DFT results

As measured, Bi2Hg3S2Cl8 (C2/m) has a volume of 26.40 Å³/atom (293 K, diffraction). At the SCAN level, monoclinic Bi$_2$Hg$_3$S$_2$Cl$_8$ (space group C2/m) shows a cell volume per atom of 27.0 Å³/atom.
Measurements on NiB (Cmcm) find a volume of 8.02 Å³/atom (diffraction). According to RPBE, NiB (space group Cmcm) has a cell volume per atom of 8.3 Å³/atom.
Measurements on Li2In2SiS6 (Cc) find a volume of 21.87 Å³/atom (296 K, diffraction). According to r2SCAN, monoclinic Li$_2$In$_2$SiS$_6$ (space group Cc) has a cell volume per atom of 22.4 Å³/atom.
As measured, NaAlGe (P4/nmm) has a volume of 21.46 Å³/atom (diffraction). At the BLYP level, tetragonal NaAlGe (space group P4/nmm) shows a cell volume per atom of 22.7 Å³/atom.
When EuZnGeS4 (Fddd) is measured, the volume is 23.04 Å³/atom (296 K, diffraction). At the HSE06+D3 level, orthorhombic EuZnGeS$_4$ (space group Fddd) shows a cell volume per atom of 22.1 Å³/atom.
In the lab, CaSnSiO5 (C2/c) shows a volume of 12.16 Å³/atom (diffraction). At the vdW-DF2 level, monoclinic CaSnSiO$_5$ (space group C2/c) shows a cell volume per atom of 13.1 Å³/atom.
When ZnO (P63mc) is measured, the volume is 11.90 Å³/atom (293 K, diffraction). According to vdW-DF2, wurtzite zinc oxide has a cell volume per atom of 13.0 Å³/atom.
Experiment gives BPO4 (I-4) a volume of 10.38 Å³/atom (diffraction). At the r2SCAN level, cristobalite-type BPO4 (space group I-4) shows a cell volume per atom of 10.5 Å³/atom.
Experiment gives Cr2SiO4 (Fddd) a volume of 10.89 Å³/atom (diffraction). At the BEEF-vdW level, Cr2SiO4 (space group Fddd) shows a cell volume per atom of 11.4 Å³/atom.
As measured, ZrGeTe4 (Cmc21) has a volume of 29.04 Å³/atom (150 K, diffraction). According to SCAN, orthorhombic ZrGeTe$_4$ (space group Cmc2$_1$) has a cell volume per atom of 30.7 Å³/atom.
When SmAlO3 (Pnma) is measured, the volume is 10.46 Å³/atom (diffraction). According to rVV10, orthorhombic SmAlO$_3$ (samarium aluminate) (space group Pnma) has a cell volume per atom of 10.9 Å³/atom.
According to revTPSS, hexagonal Ti$_2$GaN (space group P6$_3$/mmc) has a cell volume per atom of 12.8 Å³/atom.
In experiments on CdSb (Pbca), the volume is 28.46 Å³/atom (diffraction). According to revPBE, orthorhombic CdSb (cadmium antimonide) (space group Pbca) has a cell volume per atom of 31.2 Å³/atom.
In experiments on CuAlS2 (I-42d), the volume is 18.38 Å³/atom (diffraction). According to BEEF-vdW, chalcopyrite copper aluminum disulfide has a cell volume per atom of 19.1 Å³/atom.
When Li3N (P6/mmm) is measured, the volume is 11.36 Å³/atom (diffraction). According to optB86b-vdW, alpha-lithium nitride has a cell volume per atom of 11.0 Å³/atom.
In the lab, Cr23C6 (Fm-3m) shows a volume of 10.41 Å³/atom (diffraction). At the PBE level, cubic Cr$_{23}$C$_6$ (space group Fm$\bar{3}$m) shows a cell volume per atom of 10.1 Å³/atom.
When Rh2CuSn (Fm-3m) is measured, the volume is 14.51 Å³/atom (diffraction). At the rVV10 level, Heusler Rh$_2$CuSn (space group Fm$\bar{3}$m) shows a cell volume per atom of 15.4 Å³/atom.
Experiment gives WSi2 (I4/mmm) a volume of 13.48 Å³/atom (diffraction). According to r2SCAN0, tetragonal tungsten disilicide has a cell volume per atom of 13.2 Å³/atom.
In experiments on YFeO3 (Pnma), the volume is 11.19 Å³/atom (diffraction). According to PBE, orthorhombic yttrium orthoferrite (space group Pnma) has a cell volume per atom of 11.4 Å³/atom.
As measured, Zn2Te3O8 (C2/c) has a volume of 14.82 Å³/atom (diffraction). According to r2SCAN+D4, zincospiroffite (Zn$_2$Te$_3$O$_8$) has a cell volume per atom of 14.5 Å³/atom.
Experiment gives Zn2MoO4(SeO3) (P21) a volume of 13.87 Å³/atom (293 K, diffraction). According to BEEF-vdW, monoclinic Zn$_2$MoO$_4$(SeO$_3$) (space group P2$_1$) has a cell volume per atom of 15.5 Å³/atom.
When ThOSe (P4/nmm) is measured, the volume is 19.10 Å³/atom (diffraction). According to revPBE, tetragonal ThOSe (thorium oxyselenide) (space group P4/nmm) has a cell volume per atom of 19.6 Å³/atom.
When LuN (Fm-3m) is measured, the volume is 13.53 Å³/atom (diffraction). According to RPBE, LuN (space group Fm-3m) has a cell volume per atom of 13.8 Å³/atom.
In the lab, Sm (R-3m) shows a volume of 33.12 Å³/atom (diffraction). According to r2SCAN0, α-samarium has a cell volume per atom of 35.9 Å³/atom.
At the HSEsol level, hexagonal Mo$_5$Ge$_3$ (space group P6$_3$/mcm) shows a cell volume per atom of 14.8 Å³/atom.
Measurements on Fe2VSn (Fm-3m) find a volume of 13.23 Å³/atom (diffraction). According to HSE06+D3, full-Heusler Fe$_2$VSn has a cell volume per atom of 13.5 Å³/atom.
According to r2SCANh, tetragonal SrAuSi$_3$ (space group I4mm) has a cell volume per atom of 19.3 Å³/atom.
When Cu3SbSe4 (I-42m) is measured, the volume is 22.59 Å³/atom (diffraction). At the B3LYP level, permingeatite (Cu$_3$SbSe$_4$) shows a cell volume per atom of 24.3 Å³/atom.
Experiment gives BaClF (P4/nmm) a volume of 23.25 Å³/atom (diffraction). At the HSEsol level, matlockite-type BaClF (space group P4/nmm) shows a cell volume per atom of 22.5 Å³/atom.
In experiments on Hg7InS6Cl5 (P-1), the volume is 25.02 Å³/atom (293 K, diffraction). According to AM05, triclinic Hg$_7$InS$_6$Cl$_5$ (space group P$\bar{1}$) has a cell volume per atom of 27.0 Å³/atom.
Measurements on K2Mn(SO4)2·2H2O (P-1) find a volume of 11.94 Å³/atom (diffraction). At the LDA level, triclinic K$_2$Mn(SO$_4$)$_2$·2H$_2$O (space group P$\bar{1}$) shows a cell volume per atom of 11.0 Å³/atom.
In experiments on HfPdSn (F-43m), the volume is 20.83 Å³/atom (diffraction). At the r2SCAN0 level, half-Heusler HfPdSn shows a cell volume per atom of 20.8 Å³/atom.